First-principles data

LuFeSn3Ge in Cmmm was studied in GGA-PBE, where its net magnetic moment equals 0.00 μB per atom. Within RPBE, Mg3PSb in P3m1 (remark: doubtful) is found to have a mean electron effective mass of 0.23 electron masses. Within GGA-PBE, anatase HfO2 in I4_1/amd (remark: doubtful: it includes the strain energy of another functional's geometry) is found to have an energy relative to the Pca21 structure of -5.12 meV/atom. A sheet of In2Ga2Se3Te (+0.75% biaxial strain in its plane) was studied in HSE06@PBE, where its theoretical smallest direct gap equals 1.830 eV. Within GGA-PBEsol, intermetallic Pt3Fe2Ni in Pmm2 (in the unit cell of Mn3Fe2Ni) is found to have a density of states within about 0.2 eV of the Fermi level of 1.089 states/eV per atom, a spin polarisation near the Fermi level of 28.65 % and a largest spin moment on one atom of 1.879 μB. Measurements on YAlO3 (Pnma) find a bulk modulus of 204 GPa (room-temperature measured value quoted from Poirier). yttrium aluminum oxide (YAlO3) in Imma was studied in r2SCAN meta-GGA, where its bulk modulus equals 207 GPa. ordered InAs0.8Sb0.2 in I-4m2 ([100]–[001] shear strain: +1.5%) was studied in GFN1-xTB (tight binding), where its energy relative to the unstrained cell equals -6.276 meV/atom and its shear stress equals 0.091 GPa. As measured, Co (fcc, Fm-3m) has a saturation moment per atom of 1.8 μB. Within DFT-LDA, face-centered cubic Co (in the ferromagnetic phase) is found to have a net magnetic moment of 1.60 μB per atom.